{"compound": "ThOSe", "space_group": "P4/nmm", "system": "neutral H interstitial, 24-atom cell, from the pure elements", "method": "LDA", "remark": "doubtful: it includes the strain energy of another functional's geometry", "ΔE_f [eV]": 1.46}
{"compound": "Sc2AlN3", "space_group": "#15", "system": "(010) surface, 4.6 Å film", "method": "RPBE", "remark": "doubtful: it includes the strain energy of another functional's geometry", "surface energy σ [J m-2]": 2.70}
{"compound": "TiRuO3", "space_group": "#161", "method": "r2SCAN+rVV10", "remark": "doubtful: it includes the strain energy of another functional's geometry", "formation energy [eV per atom]": -2.31}
{"compound": "rutile-type SiO2", "method": "PBE0@PBE", "calculated largest E_g near the Fermi energy [eV]": 8.588, "calculated HOMO-LUMO gap [eV]": 8.588, "experiment": "optical gap 8.75 eV (single crystal, 290 K, optical absorption threshold)"}
{"compound": "Al5P2As2Sb", "space_group": "#44", "system": "neutral Sb_{Al} defect (next to 4 As), 30-atom cell, from the pure elements", "method": "r²SCAN", "ΔE_f [eV]": 3.01}
{"compound": "ScTaC2", "space_group": "#166", "system": "neutral O_{i} defect, 28-atom cell", "method": "PBEsol", "N(E) within ~0.4 eV of E_F [states/eV per atom]": 0.191}
{"compound": "GeSiO4", "space_group": "Pmn21", "system": "(100) surface, 5.6 Å film", "method": "PET-MAD-S 1.6 (machine-learned potential)", "surface energy σ [J m-2]": 1.00}
{"compound": "ZrMo2O8", "space_group": "#164", "system": "free-standing 2D crystal, 2 layers", "method": "PBE+D3(BJ)", "cleavage energy E_cl [J m-2]": 0.46}
{"compound": "Ba2Pd4PNSb2", "space_group": "#99", "method": "PET-OMat-S (machine-learned potential)", "remark": "doubtful: it relaxed to a cell whose proportions differ from the given one's by over 8%", "formation energy referenced to the P4mm phases of BaPd2PSb and BaPd2NSb [meV/atom]": 23.21}
{"compound": "As2S3", "system": "free-standing 2D crystal", "method": "LDA", "E_vac − E_CBM [eV]": 3.70}
{"compound": "CoAgAl2", "space_group": "#123", "system": "(110) surface, 8.1 Å film", "method": "LDA", "N(E) within ~0.2 eV of E_F [states/eV per atom]": 0.493, "largest local magnetic moment (spin contribution) [μ_B]": 0.001}
{"compound": "2H-GaS", "system": "free-standing 2D crystal, 1 layer", "method": "HSE06@PBE", "calculated minimum direct band gap [eV]": 3.707, "experiment": "bulk GaS (hexagonal, P63/mmc): smallest direct gap 3.05 eV"}
{"compound": "MnP-type PtGe", "space_group": "Pnma", "system": "(100) surface, 11.5 Å film", "method": "MACE-MPA-0 (machine-learned potential)", "surface energy σ [J m-2]": 1.21}
{"compound": "Ag", "space_group": "#225", "system": "(110) surface, 5.7 Å film", "method": "LDA", "DOS at the Fermi level [states/eV per atom]": 0.319}
{"compound": "Mg4S3Te", "space_group": "#38", "method": "PBE", "mean atomic volume [Å3/atom]": 25.6}
{"compound": "NbWS4", "space_group": "#6", "system": "free-standing 2D crystal, 1 layer", "method": "PBEsol", "N(E) within ~0.2 eV of E_F [states/eV per atom]": 0.481}
{"compound": "Ni3Sb4", "space_group": "#12", "method": "WC", "N(E) within ~0.4 eV of E_F [states/eV per atom]": 0.531}
{"compound": "Ag4SO", "space_group": "#215", "method": "TPSS", "remark": "doubtful: it includes the strain energy of another functional's geometry", "formation energy referenced to the Pn-3m phases of Ag2O and Ag2S [meV/atom]": -7.863}
{"compound": "PbBr2", "space_group": "#64", "system": "free-standing 2D crystal, 2 layers", "method": "r2SCAN+rVV10", "ionization energy [eV]": 7.19}
{"compound": "In2GaN3", "space_group": "#156", "method": "PBE", "calculated HOMO-LUMO gap [eV]": 0.168}
{"compound": "delta-GaSe", "system": "free-standing 2D crystal, 3 layers", "method": "r2SCAN+D3(BJ)-ATM", "cleavage energy E_cl [J m-2]": 0.22}
{"compound": "rock salt ScSb", "space_group": "#225", "system": "(001) surface, 14.7 Å film", "method": "PBE", "electron work function [eV]": 4.29}
{"compound": "orthorhombic MnCoSi", "space_group": "Pnma", "system": "(010) surface, 7.2 Å film", "method": "PBEsol", "net magnetic moment μ [μB per atom]": 1.24}
{"compound": "MgZnO2", "space_group": "#156", "system": "(11-20) surface, 9.9 Å film", "method": "HSE06@PBE", "E_vac − E_CBM [eV]": 3.50}